Within r2SCAN+D3(BJ)-ATM, an ultrathin sheet of monoclinic NbMoReS6 [#8] (1-layer slab) is found to have a calculated band-gap energy of 1.21 eV.
Within SevenNet-l3i5 (machine-learned potential), a neutral Mn monovacancy in rhombohedral manganese sulfide (MnS) [#166] (28-atom cell, Mn-rich growth conditions) is found to have an E_f of 0.02 eV.
Within LDA+U, a neutral O monovacancy in rhombohedral MgCuO3 [#148] (periodic cell with 40 atoms) (remark: doubtful: the moment doesn't fit the electron count, so bands are partly filled on this k-mesh) is found to have a total spin moment ms of the cell of 5.404 μ_B and a highest spin moment of any atom of 0.704 μ_B.
A Cd atom occupying an Al lattice site (next to 5 Al and 7 Cu) in monoclinic Cu3Al4 [#12] (1-in-20 replacement) was studied in r2SCAN, where its density of states N(E) averaged over approximately EF ± 0.4 eV equals 0.327 states/eV per atom.
A (10-10)-oriented surface of epsilon-tantalum nitride [#189] (12.0 Å thick layer) was studied in PBE (remark: doubtful: it includes the strain energy of another functional's geometry), where its surface energy per unit area equals 2.78 J/m2.
Within PBEsol, a (11-20)-oriented surface of rhombohedral VTiCN [#160] (7.4 Å thick layer) is found to have a vacuum work function of 3.78 eV.
wurtzite ZnSe [P63mc] was studied in MACE-MPA-0 (machine-learned potential), where its volume per atom equals 23.8 Å³ per atom. Measurements on ZnSe (P63mc) find a volume of 22.39 Å³/atom (diffraction).
A (010)-oriented surface of monoclinic Ge2Sc2SeTe4 [#8] (11.5 Å thick layer) was studied in HSE06, where its calculated band-gap energy equals 1.78 eV.
Within PBE, rhombohedral NaLiTa2O6 [#146] is found to have a calculated widest band gap in the vicinity of the Fermi level of 3.350 eV and a calculated energy gap between occupied and unoccupied states of 3.350 eV.
A (100)-oriented surface of orthorhombic ordered Mg0.5Zn0.5F2 [#65] (10.1 Å thick layer) was studied in HSE06@PBE, where its calculated band-gap energy equals 6.46 eV.
Within PBE, a neutral N-on-C antisite in cubic Hf4C3N [#221] (vs. pure elements, 32 atoms/cell) is found to have an E_f of -1.69 eV.
Within PET-OMat-S+D3(BJ) (machine-learned potential), trigonal Te [P3121] is found to have an elastic stiffness c44 of 35.43 GPa and a Voigt-Reuss-Hill Poisson ratio ν_VRH of 0.339. In the lab, it shows a C44 of 31 GPa and a Poisson's ratio of 0.33 (hexagonal).